Computed values

revPBE predicts that Bi₄Ge₃O₁₂ (#220) has a bulk modulus B of 36 GPa.
PBEsol predicts that C15b Ni₅Zr has a unit cell dimension a of 6.607 Å. As measured, it has a = 6.71 Å (powder X-ray diffraction).